First-principles data

When Nb2MnFe3 in P63/mmc is calculated with PBEsol, the volume per atom is 12.5 Å³/atom.

When Ca5Au3 in I4/mcm is calculated with r2SCAN, the volume per atom is 27.8 Å³/atom. Measurements on it find a volume of 27.83 Å³/atom (diffraction).

We ran r²SCAN+rVV10 on KSbO3 in R-3 and found that its volume per atom is 15.2 Å³/atom. When it is measured, the volume is 15.11 Å³/atom (diffraction).

When GaCl2 in Pnna (spin polarisation off) is calculated with r²SCAN+rVV10, the volume per atom is 26.3 Å³/atom. Measurements on GaCl2 (Pnna) find a volume of 27.92 Å³/atom (diffraction).

When TaNb4B6 in Amm2 is calculated with r2SCAN, the volume per atom is 10.8 Å³/atom.

We ran r2SCAN on In10SnS14 in Pm and found that its volume per atom is 23.8 Å³/atom.

When MoSI in F-43m is calculated with r2SCAN, the volume per atom is 23.9 Å³/atom.

When GaAl2N3 in Cm is calculated with r2SCAN, the volume per atom is 10.7 Å³/atom.

We ran HSE06+D3 on Sb3O2F5 in P2/c and found that its volume per atom is 16.6 Å³/atom. In experiments on it, the volume is 16.76 Å³/atom (diffraction).

When CuBi3 in R-3m is calculated with r²SCAN+rVV10, the volume per atom is 27.0 Å³/atom.

We ran r2SCAN on Zn4SeS3 in P-43m and found that its volume per atom is 20.3 Å³/atom.

When CaPb(BO3)2 in R-3 (spin polarisation off) is calculated with r2SCAN, the volume per atom is 11.7 Å³/atom.

We ran rev-vdW-DF2 on Ga2SeS in P3m1 and found that its volume per atom is 27.4 Å³/atom.

We ran r2SCAN on Pu2Al3Ge in R-3m and found that its volume per atom is 19.8 Å³/atom.

When MgAg3Sn in R-3m is calculated with r²SCAN+rVV10, the volume per atom is 18.6 Å³/atom.

We ran r2SCAN on Zr3Tc2Tl in P4/mmm and found that its volume per atom is 19.4 Å³/atom.

When KPbVO4 in Pnma is calculated with r2SCAN, the volume per atom is 16.1 Å³/atom.

We ran r²SCAN+rVV10 on LiCd24Be7Se32 in P-43m and found that its volume per atom is 25.3 Å³/atom.

When ordered Sb2Te1.5Se1.5 in Cm is calculated with rev-vdW-DF2, the volume per atom is 30.2 Å³/atom.

When TaNb2Te6 in C2/m is calculated with r²SCAN+rVV10, the volume per atom is 26.6 Å³/atom.

We ran r²SCANh on TiCd8Sn4Ge3P16 in I-4 and found that its volume per atom is 23.9 Å³/atom.

When ordered MgTe0.75S0.25 in Pmm2 is calculated with r²SCAN+rVV10, the volume per atom is 30.3 Å³/atom.

We ran r2SCAN on Sr2PoO in R-3m and found that its volume per atom is 27.1 Å³/atom.

When Sc2IrGa8 in P4/mmm is calculated with r2SCAN, the volume per atom is 17.0 Å³/atom.

We ran r²SCAN+rVV10 on Mg2RhAg in P4/mmm and found that its volume per atom is 16.1 Å³/atom.

When In2AlN3 in Cmc21 is calculated with r2SCAN, the volume per atom is 13.7 Å³/atom.

We ran r2SCAN on CaV2O6 in C2/m and found that its volume per atom is 12.3 Å³/atom.

We ran r2SCAN on CrGa2 in P4/mmm and found that its volume per atom is 17.1 Å³/atom.

We ran optB86b-vdW on SbSiTe3 in R-3 and found that its volume per atom is 32.1 Å³/atom.

When Na2CeCu2Te4 in C2/m is calculated with r²SCAN+rVV10, the volume per atom is 27.3 Å³/atom.

When Ba2YInSe5 in Cmc21 is calculated with r²SCAN+rVV10, the volume per atom is 29.7 Å³/atom. As measured, Ba2YInSe5 (Cmc21) has a volume of 29.37 Å³/atom (153 K, diffraction).

We ran r2SCAN on TlF3 in Immm and found that its volume per atom is 14.5 Å³/atom. As measured, TlF3 (Pnma) has a volume of 12.25 Å³/atom (diffraction).